DFT-HSE06 run on SrAl2P2 (#166) finished: calculated energy band gap = 0.6 eV
r²SCAN+D3(BJ) run on HfS2 (#166), under 1.5 GPa (remark: without LO-TO splitting) finished: highest optical phonon frequency at Γ = 348 1/cm [experiment: HfS2 (1T, P-3m1) at ambient pressure: highest zone-centre phonon = 340.2 cm⁻¹ (300 K, Raman scattering)]
DFT-HSE06 run on Sc2SiTe (#166), +1% equibiaxial strain in (10-10) finished: frequency of the lowest Γ-point optical mode (negative values denote imaginary frequencies) = 125.6 1/cm
GAM run on Si3Ge7 (#160), -1% equibiaxial strain in (0001) finished: strain energy per atom = 2.966 meV/atom, ⟨σ∥⟩ (tension positive) = -1.760 GPa
DFT-HSE06 run on BaCaZn2Ga2 (#164) finished: formation energy = -0.4 eV per atom
DFT (LDA) run on RbLi7O4 (#215) (remark: doubtful: it includes the strain energy of another functional's geometry) finished: formation energy = -1.7 eV per atom
DFT (LDA) run on GeS (P3m1), +1% biaxial strain in the (0001) plane (remark: doubtful: it relaxed to a cell whose proportions differ from the given one's by over 8%) finished: strain energy per atom = 1.307 meV/atom, ⟨σ∥⟩ (tension positive) = 1.017 GPa
DFT-r2SCAN run on Ba2SnPbO6 (#12) finished: V/N = 15 A^3/atom
MACE-MPA-0 (machine-learned potential) run on Y2Rh6BC (#225) finished: longitudinal wave speed cL in a polycrystal = 5.501 km/s, polycrystalline transverse sound velocity = 2.855 km/s, θD from the mean sound velocity = 388.4 K
DFT-PBEsol run on Sr3Ti2SnO9 (#164) finished: me* = 1.16 m_0
MS1 run on Cd2Zn2S3Se (P3m1) finished: hole effective mass (harmonic mean over directions) = 0.421 m_0
MACE-MPA-0 (machine-learned potential) run on Rb2LiAgThO4 (#8) finished: V/N = 19 A^3/atom